DFT results

monoclinic TlMn$_{2}$S$_{4}$ (space group #10); HSE06 (remark: without scattering by electrons or spins, k-mesh untested; metallic, and in good metals electrons carry most of the heat; the lattice part leaves out scattering by electrons, so may be too high); lattice thermal conductivity along a at 300 K by the Boltzmann equation in HSE06: 1.66 W/(m K); lattice thermal conductivity along b at 300 K by the Boltzmann equation in HSE06: 3.63 W/(m K); lattice thermal conductivity along c at 300 K by the Boltzmann equation in HSE06: 0.25 W/(m K); mean lattice thermal conductivity with one isotope of each element at 300 K by the Boltzmann equation in HSE06: 1.86 W/(m K); lattice thermal conductivity in its best direction at 300 K by the Boltzmann equation in HSE06: 3.63 W/(m K)
orthorhombic Mg$_{2}$GeO$_{4}$ (space group #62); HSE06; lattice thermal conductivity along a at 300 K by the Boltzmann equation in HSE06: 4.50 W/(m K); lattice thermal conductivity along b at 300 K by the Boltzmann equation in HSE06: 7.97 W/(m K); lattice thermal conductivity along c at 300 K by the Boltzmann equation in HSE06: 8.73 W/(m K); free path beyond which half of the heat is carried at 300 K by the Boltzmann equation in HSE06: 27.6 nm; mean lattice thermal conductivity with one isotope of each element at 300 K by the Boltzmann equation in HSE06: 7.24 W/(m K); share of the heat-carrying phonons' scattering that is by four-phonon collisions at 300 K by the Boltzmann equation in HSE06: 6.9 %
ZnBeTe2 (space group P-4m2); HSE06; lattice thermal conductivity along a at 300 K by the Boltzmann equation in HSE06: 21.60 W/(m K); lattice thermal conductivity along b at 300 K by the Boltzmann equation in HSE06: 21.60 W/(m K); lattice thermal conductivity along c at 300 K by the Boltzmann equation in HSE06: 18.02 W/(m K); free path beyond which half of the heat is carried at 300 K by the Boltzmann equation in HSE06: 114.2 nm; mean lattice thermal conductivity with one isotope of each element at 300 K by the Boltzmann equation in HSE06: 22.36 W/(m K); share of the heat-carrying phonons' scattering that is by four-phonon collisions at 300 K by the Boltzmann equation in HSE06: 10.9 %
Zr(SO4)2 (space group Pnma); HSE06; lattice thermal conductivity along a at 300 K by the Boltzmann equation in HSE06: 1.27 W/(m K); lattice thermal conductivity along b at 300 K by the Boltzmann equation in HSE06: 1.57 W/(m K); lattice thermal conductivity along c at 300 K by the Boltzmann equation in HSE06: 1.13 W/(m K); free path beyond which half of the heat is carried at 300 K by the Boltzmann equation in HSE06: 2.5 nm; mean lattice thermal conductivity with one isotope of each element at 300 K by the Boltzmann equation in HSE06: 1.34 W/(m K); share of the heat-carrying phonons' scattering that is by four-phonon collisions at 300 K by the Boltzmann equation in HSE06: 34.1 %
orthorhombic ScAlN$_{2}$ (space group #26); HSE06; lattice thermal conductivity along a at 300 K by the Boltzmann equation in HSE06: 61.49 W/(m K); lattice thermal conductivity along b at 300 K by the Boltzmann equation in HSE06: 40.23 W/(m K); lattice thermal conductivity along c at 300 K by the Boltzmann equation in HSE06: 58.43 W/(m K); free path beyond which half of the heat is carried at 300 K by the Boltzmann equation in HSE06: 79.5 nm; mean lattice thermal conductivity with one isotope of each element at 300 K by the Boltzmann equation in HSE06: 53.44 W/(m K); share of the heat-carrying phonons' scattering that is by four-phonon collisions at 300 K by the Boltzmann equation in HSE06: 3.1 %
AlRhO3 (space group P63/mmc); HSE06; lattice thermal conductivity along a at 300 K by the Boltzmann equation in HSE06: 111.62 W/(m K); lattice thermal conductivity along b at 300 K by the Boltzmann equation in HSE06: 111.62 W/(m K); lattice thermal conductivity along c at 300 K by the Boltzmann equation in HSE06: 50.88 W/(m K); free path beyond which half of the heat is carried at 300 K by the Boltzmann equation in HSE06: 131.2 nm; mean lattice thermal conductivity with one isotope of each element at 300 K by the Boltzmann equation in HSE06: 91.47 W/(m K); share of the heat-carrying phonons' scattering that is by four-phonon collisions at 300 K by the Boltzmann equation in HSE06: 2.4 %
β-PtO$_{2}$ (space group #58); HSE06; lattice thermal conductivity along a at 300 K by the Boltzmann equation in HSE06: 62.41 W/(m K); lattice thermal conductivity along b at 300 K by the Boltzmann equation in HSE06: 62.89 W/(m K); lattice thermal conductivity along c at 300 K by the Boltzmann equation in HSE06: 116.75 W/(m K); free path beyond which half of the heat is carried at 300 K by the Boltzmann equation in HSE06: 104.3 nm; mean lattice thermal conductivity with one isotope of each element at 300 K by the Boltzmann equation in HSE06: 82.38 W/(m K); share of the heat-carrying phonons' scattering that is by four-phonon collisions at 300 K by the Boltzmann equation in HSE06: 5.6 %
cubic Ba$_{2}$NiTeO$_{6}$ (space group #225); HSE06 (remark: without scattering by spins); lattice thermal conductivity along a at 300 K by the Boltzmann equation in HSE06: 4.96 W/(m K); lattice thermal conductivity along b at 300 K by the Boltzmann equation in HSE06: 4.96 W/(m K); lattice thermal conductivity along c at 300 K by the Boltzmann equation in HSE06: 4.96 W/(m K); mean lattice thermal conductivity with one isotope of each element at 300 K by the Boltzmann equation in HSE06: 5.01 W/(m K); lattice thermal conductivity in its best direction at 300 K by the Boltzmann equation in HSE06: 4.96 W/(m K)
chalcopyrite-type ZnGeP$_{2}$; HSE06; lattice thermal conductivity along a at 300 K by the Boltzmann equation in HSE06: 40.29 W/(m K); lattice thermal conductivity along b at 300 K by the Boltzmann equation in HSE06: 40.29 W/(m K); lattice thermal conductivity along c at 300 K by the Boltzmann equation in HSE06: 42.09 W/(m K); free path beyond which half of the heat is carried at 300 K by the Boltzmann equation in HSE06: 520.0 nm; mean lattice thermal conductivity with one isotope of each element at 300 K by the Boltzmann equation in HSE06: 43.98 W/(m K); share of the heat-carrying phonons' scattering that is by four-phonon collisions at 300 K by the Boltzmann equation in HSE06: 8.3 %; vs experiment: thermal conductivity 35 W/(m K) (single crystal, in the basal plane), thermal conductivity 36 W/(m K) (along c, 300 K)
Zn2GeO4 (space group Pnma); HSE06; lattice thermal conductivity along a at 300 K by the Boltzmann equation in HSE06: 10.19 W/(m K); lattice thermal conductivity along b at 300 K by the Boltzmann equation in HSE06: 13.36 W/(m K); lattice thermal conductivity along c at 300 K by the Boltzmann equation in HSE06: 14.59 W/(m K); free path beyond which half of the heat is carried at 300 K by the Boltzmann equation in HSE06: 108.3 nm; mean lattice thermal conductivity with one isotope of each element at 300 K by the Boltzmann equation in HSE06: 13.08 W/(m K); share of the heat-carrying phonons' scattering that is by four-phonon collisions at 300 K by the Boltzmann equation in HSE06: 8.7 %
trigonal BaPbTeO$_{6}$ (space group #149); HSE06; lattice thermal conductivity along a at 300 K by the Boltzmann equation in HSE06: 5.11 W/(m K); lattice thermal conductivity along b at 300 K by the Boltzmann equation in HSE06: 5.11 W/(m K); lattice thermal conductivity along c at 300 K by the Boltzmann equation in HSE06: 2.84 W/(m K); free path beyond which half of the heat is carried at 300 K by the Boltzmann equation in HSE06: 30.6 nm; mean lattice thermal conductivity with one isotope of each element at 300 K by the Boltzmann equation in HSE06: 4.38 W/(m K); share of the heat-carrying phonons' scattering that is by four-phonon collisions at 300 K by the Boltzmann equation in HSE06: 8.3 %
rutile-type SiO$_{2}$; HSE06; lattice thermal conductivity along a at 300 K by the Boltzmann equation in HSE06: 67.78 W/(m K); lattice thermal conductivity along b at 300 K by the Boltzmann equation in HSE06: 67.78 W/(m K); lattice thermal conductivity along c at 300 K by the Boltzmann equation in HSE06: 125.74 W/(m K); free path beyond which half of the heat is carried at 300 K by the Boltzmann equation in HSE06: 51.0 nm; mean lattice thermal conductivity with one isotope of each element at 300 K by the Boltzmann equation in HSE06: 89.03 W/(m K); share of the heat-carrying phonons' scattering that is by four-phonon collisions at 300 K by the Boltzmann equation in HSE06: 2.1 %; vs experiment: thermal conductivity 80 W/(m K) (single crystal, 295 K, time-domain thermoreflectance)
tetragonal Ca$_{3}$Al$_{2}$O$_{6}$ (space group #139); HSE06; lattice thermal conductivity along a at 300 K by the Boltzmann equation in HSE06: 8.06 W/(m K); lattice thermal conductivity along b at 300 K by the Boltzmann equation in HSE06: 8.06 W/(m K); lattice thermal conductivity along c at 300 K by the Boltzmann equation in HSE06: 4.37 W/(m K); free path beyond which half of the heat is carried at 300 K by the Boltzmann equation in HSE06: 4.8 nm; mean lattice thermal conductivity with one isotope of each element at 300 K by the Boltzmann equation in HSE06: 6.86 W/(m K); share of the heat-carrying phonons' scattering that is by four-phonon collisions at 300 K by the Boltzmann equation in HSE06: 13.3 %
monoclinic MoO(PO$_{4}$) (space group #9); HSE06 (remark: without scattering by spins); lattice thermal conductivity along a at 300 K by the Boltzmann equation in HSE06: 6.61 W/(m K); lattice thermal conductivity along b at 300 K by the Boltzmann equation in HSE06: 2.98 W/(m K); lattice thermal conductivity along c at 300 K by the Boltzmann equation in HSE06: 5.62 W/(m K); mean lattice thermal conductivity with one isotope of each element at 300 K by the Boltzmann equation in HSE06: 4.48 W/(m K); lattice thermal conductivity in its best direction at 300 K by the Boltzmann equation in HSE06: 7.31 W/(m K)
ilmenite-type ZnGeO$_{3}$; HSE06; lattice thermal conductivity along a at 300 K by the Boltzmann equation in HSE06: 10.04 W/(m K); lattice thermal conductivity along b at 300 K by the Boltzmann equation in HSE06: 10.04 W/(m K); lattice thermal conductivity along c at 300 K by the Boltzmann equation in HSE06: 6.23 W/(m K); free path beyond which half of the heat is carried at 300 K by the Boltzmann equation in HSE06: 36.1 nm; mean lattice thermal conductivity with one isotope of each element at 300 K by the Boltzmann equation in HSE06: 8.91 W/(m K); share of the heat-carrying phonons' scattering that is by four-phonon collisions at 300 K by the Boltzmann equation in HSE06: 11.5 %
tetragonal Zn$_{3}$BeS$_{4}$ (space group #121); HSE06; lattice thermal conductivity along a at 300 K by the Boltzmann equation in HSE06: 18.35 W/(m K); lattice thermal conductivity along b at 300 K by the Boltzmann equation in HSE06: 18.35 W/(m K); lattice thermal conductivity along c at 300 K by the Boltzmann equation in HSE06: 19.73 W/(m K); free path beyond which half of the heat is carried at 300 K by the Boltzmann equation in HSE06: 239.3 nm; mean lattice thermal conductivity with one isotope of each element at 300 K by the Boltzmann equation in HSE06: 20.02 W/(m K); share of the heat-carrying phonons' scattering that is by four-phonon collisions at 300 K by the Boltzmann equation in HSE06: 9.2 %